Compound & Space group & System & Theory & Result & lab value \\
\hline
AgInSe2 & P-421m, no. 113 & - & GGA-PBEsol & elastic modulus C44 7.92 GPa; Poisson's ratio (Voigt–Reuss–Hill average) 0.387; vL (polycrystal) 3.258 km s⁻¹; transverse sound velocity vt of the polycrystalline aggregate 1.399 km s⁻¹; elastic-constant Debye temperature TD 165.5 K & AgInSe2 (chalcopyrite, I-42d): Debye temperature = 138 K (single crystal); AgInSe2 (tetragonal chalcopyrite, I-42d): longitudinal speed of sound = 3.296 km/s (ceramic, ultrasonic resonance interference), transverse speed of sound = 1.515 km/s (ceramic, ultrasonic resonance interference) \\
Al3In3Sb2As4 & P3m1, no. 156 & - & MACE-MPA-0 (machine-learned potential) & elastic modulus C44 19.95 GPa; Poisson's ratio (Voigt–Reuss–Hill average) 0.312; theoretical Vickers hardness (Hv, empirical model) 3.484 GPa; vL (polycrystal) 4.243 km s⁻¹; transverse sound velocity vt of the polycrystalline aggregate 2.217 km s⁻¹; elastic-constant Debye temperature TD 241.6 K & - \\
Co4Mn3 & I4/mmm, no. 139 & - & MACE-MPA-0 (machine-learned potential) & elastic modulus C44 132.2 GPa; Poisson's ratio (Voigt–Reuss–Hill average) 0.268; vL (polycrystal) 5.672 km s⁻¹; transverse sound velocity vt of the polycrystalline aggregate 3.191 km s⁻¹; elastic-constant Debye temperature TD 464.8 K & - \\
MgAuY2 & Fm-3m, no. 225 & - & GGA-PBEsol & elastic modulus C44 34.24 GPa; Poisson's ratio (Voigt–Reuss–Hill average) 0.330; vL (polycrystal) 3.838 km s⁻¹; transverse sound velocity vt of the polycrystalline aggregate 1.933 km s⁻¹; elastic-constant Debye temperature TD 224.3 K & - \\
In3AlCd2Se8 & R-3m, no. 166 & - & MACE-MPA-0+D3(BJ) (machine-learned potential) & elastic modulus C44 14.12 GPa; Poisson's ratio (Voigt–Reuss–Hill average) 0.373; vL (polycrystal) 3.701 km s⁻¹; transverse sound velocity vt of the polycrystalline aggregate 1.664 km s⁻¹; elastic-constant Debye temperature TD 190.1 K & - \\
Al2Fe9Ge & P-3m1, no. 164 & - & MACE-MPA-0 (machine-learned potential) & elastic modulus C44 50.00 GPa; Poisson's ratio (Voigt–Reuss–Hill average) 0.352; vL (polycrystal) 5.748 km s⁻¹; transverse sound velocity vt of the polycrystalline aggregate 2.746 km s⁻¹; elastic-constant Debye temperature TD 402.3 K & - \\
LaNiNb2O7I & P4/mmm & - & MACE-MPA-0 (machine-learned potential) & elastic modulus C44 36.33 GPa; Poisson's ratio (Voigt–Reuss–Hill average) 0.315; vL (polycrystal) 6.349 km s⁻¹; transverse sound velocity vt of the polycrystalline aggregate 3.302 km s⁻¹; elastic-constant Debye temperature TD 438.1 K & - \\
Co5PtCu & I4mm & - & SevenNet-0 (machine-learned potential) & elastic modulus C44 69.47 GPa; Poisson's ratio (Voigt–Reuss–Hill average) 0.371; vL (polycrystal) 5.038 km s⁻¹; transverse sound velocity vt of the polycrystalline aggregate 2.280 km s⁻¹; elastic-constant Debye temperature TD 336.7 K & - \\
PbTi4SiN2 & P-6m2, no. 187 & with the lattice vectors of Ti4SnSiN2 & PET-OMat-S (machine-learned potential) & elastic modulus C44 96.73 GPa; Poisson's ratio (Voigt–Reuss–Hill average) 0.289; vL (polycrystal) 6.308 km s⁻¹; transverse sound velocity vt of the polycrystalline aggregate 3.435 km s⁻¹; elastic-constant Debye temperature TD 479.7 K & - \\
Pt4Ta3 & I4/mmm, no. 139 & - & PET-OMAD-S (machine-learned potential) & elastic modulus C44 120.2 GPa; Poisson's ratio (Voigt–Reuss–Hill average) 0.366 & - \\
Mg4HgSSe4 & R3m, no. 160 & - & PET-MAD-S 1.6 (machine-learned potential) & elastic modulus C44 15.76 GPa; Poisson's ratio (Voigt–Reuss–Hill average) 0.343; vL (polycrystal) 4.201 km s⁻¹; transverse sound velocity vt of the polycrystalline aggregate 2.056 km s⁻¹; elastic-constant Debye temperature TD 231.2 K & - \\
AlNb2 & I4/mmm, no. 139 & - & PET-OMAD-S (machine-learned potential) & elastic modulus C44 51.08 GPa; Poisson's ratio (Voigt–Reuss–Hill average) 0.350; vL (polycrystal) 5.347 km s⁻¹; transverse sound velocity vt of the polycrystalline aggregate 2.569 km s⁻¹; elastic-constant Debye temperature TD 333.4 K & - \\
Co2Pt5Zr & I4/mmm, no. 139 & - & EAM (force field) & elastic modulus C44 49.09 GPa; Poisson's ratio (Voigt–Reuss–Hill average) 0.402; vL (polycrystal) 3.957 km s⁻¹; transverse sound velocity vt of the polycrystalline aggregate 1.605 km s⁻¹; elastic-constant Debye temperature TD 219.7 K & - \\
Li3LuAs2 & P-3m1 & - & GGA-PBEsol & elastic modulus C44 52.47 GPa; Poisson's ratio (Voigt–Reuss–Hill average) 0.165; vL (polycrystal) 4.663 km s⁻¹; transverse sound velocity vt of the polycrystalline aggregate 2.953 km s⁻¹; elastic-constant Debye temperature TD 380.9 K & - \\
TaW4V4 & I4/mmm & - & SevenNet-0 (machine-learned potential) & elastic modulus C44 24.24 GPa; Poisson's ratio (Voigt–Reuss–Hill average) 0.442; vL (polycrystal) 4.548 km s⁻¹; transverse sound velocity vt of the polycrystalline aggregate 1.469 km s⁻¹; elastic-constant Debye temperature TD 201.1 K & - \\
Ga4LiNa3C4 & P-6m2, no. 187 & - & PET-OMAD-S (machine-learned potential) & elastic modulus C44 5.04 GPa; Poisson's ratio (Voigt–Reuss–Hill average) 0.321 & - \\